Computed values

[r²SCAN] Rb2SCl6 (space group Fm-3m), [111] axis strained uniaxially by +0.5%: cell volume per atom = 27.5 Å3/atom
[HSEsol] Hf3ZrN3 (space group R3m): cell volume per atom = 13.1 Å3/atom
[HSE12] Ir3Ga (space group Cmmm): cell volume per atom = 14.0 Å3/atom
[PET-OMat-S (machine-learned potential)] BaCuGe (space group P-6m2): cell volume per atom = 26.6 Å3/atom
[rigid-ion Morse (force field)] CaZnO2 (space group P3_121): cell volume per atom = 13.9 Å3/atom
[vdW-DF3-opt2] ZrPt2S3Se3 (space group P3m1): cell volume per atom = 20.6 Å3/atom
[PBEsol] CaFeO2 (space group P4/mmm): cell volume per atom = 11.3 Å3/atom; vs experimental value: volume 12.69 Å³/atom (diffraction)
[HSE06] Nb2TiSiC4 (space group P3m1): cell volume per atom = 12.8 Å3/atom
[rVV10] ZrSn2S2Se4 (space group P3m1): cell volume per atom = 25.7 Å3/atom
[SevenNet-0+D3(BJ) (machine-learned potential)] Gd2S3-type Y2O3 (space group Pnma): cell volume per atom = 12.8 Å3/atom; vs experimental value: Y2O3 (Ia-3): volume 14.90 Å³/atom (295 K, diffraction)
[PBEsol] ordered Sc0.5Ga0.5N (space group Cm), [010] axis strained uniaxially by -1%: cell volume per atom = 12.3 Å3/atom
[MACE-MPA-0 (machine-learned potential)] Mg2ZnSSeTe (space group C2): cell volume per atom = 26.9 Å3/atom
[r²SCAN] LuCuSSe (space group P3m1): cell volume per atom = 21.0 Å3/atom
[SevenNet-0 (machine-learned potential)] TaTiNb4Si4 (space group P4/m): cell volume per atom = 15.9 Å3/atom
[r²SCAN] ordered Ga0.5Al0.5As0.75P0.25 (space group R3m): cell volume per atom = 22.2 Å3/atom
[PBEsol] ordered Mg0.6Zn0.4O (space group R-3m), 2 GPa: cell volume per atom = 9.4 Å3/atom